DFT results

GGA-PBEsol run on indium aluminum oxide (InAl3O6) [#146] finished: K0 = 214 GPa
LDA run on HfSi3O8 [#156], lattice fixed to that of GeSi3O8 (remark: doubtful) finished: harmonic average of the effective mass of holes over crystal directions = 1.572 m₀
GGA-PBEsol run on LaIr3 [R-3m], -1.6% biaxial strain in the (0001) plane (remark: doubtful: the average over energy may be far from the value at the Fermi level itself, and can even change the other way) finished: DOS near EF (about ±0.4 eV) = 0.860 states/eV per atom
LDA run on molybdenum rhenium sulfide (Mo3ReS8) [#44], uniaxial strain ε = -2.4% along [100] finished: DOS near EF (about ±0.4 eV) = 0.214 states/eV per atom, strain-induced change in total energy = 6.435 meV per atom, axial stress under uniaxial loading (tensile positive) = -5.488 GPa
GFN1-xTB (tight binding) run on GeSi3 [#10], uniaxial strain ε = -0.5% along [100] finished: atomic volume = 22.5 A^3/atom
LDA run on ruthenium cobalt platinum silicide (Ru2CoPtSi8) [#10] finished: ΔEf = -0.45 eV/atom
GFN1-xTB (tight binding) run on titanium dioxide [#227], (001) in-plane biaxial strain of +1.5% finished: strain-induced change in total energy = 1.672 meV per atom, mean in-plane normal stress in the tension-positive convention = 0.844 GPa
rev-vdW-DF2 run on barium scandium niobium oxide (Ba2ScNbO6) [#25], (010) in-plane biaxial strain of +1.2% finished: electron effective mass m* = 1.01 m₀
GGA-PBE run on sodium indium sulfide (NaIn5S8) [#216] finished: minimum optical phonon frequency ω_min at the Γ point (imaginary modes negative) = 32.36 cm⁻¹
GGA-PBE run on Ge3STe2 [#164] finished: ΔEf = -0.09 eV/atom
PET-MAD-S 1.6 (machine-learned potential) run on zinc silicon nitride [#46] finished: ΔEf = -0.58 eV/atom
GGA-PBEsol run on potassium silver telluride (KAgTe) [#129], uniaxial strain ∥ [100]: +1.5%, transverse dimensions constant finished: strain-induced change in total energy = 1.042 meV per atom, axial stress under uniaxial loading (tensile positive) = 0.751 GPa
MACE-MPA-0 (machine-learned potential) run on magnesium zinc oxide (Mg4Zn3O7) [#8] finished: atomic volume = 9.9 A^3/atom
GGA-PBE run on Si2GeN4 [P21/m], +1% uniaxial strain along [100] (remark: doubtful) finished: electron effective mass m* = 0.55 m₀
LDA+U run on chromium(II,III) fluoride [#15] finished: largest single-site spin moment (m_max) = 3.002 μ_B; vs observed: ordered moment = 2.66 μB (for Cr, 2 K, neutron powder diffraction)
GGA-PBEsol run on aluminum tantalum niobium sulfide (Al2TaNbS8) [#5], (001) in-plane biaxial strain of -3% (remark: doubtful) finished: harmonic average of the effective mass of holes over crystal directions = 0.975 m₀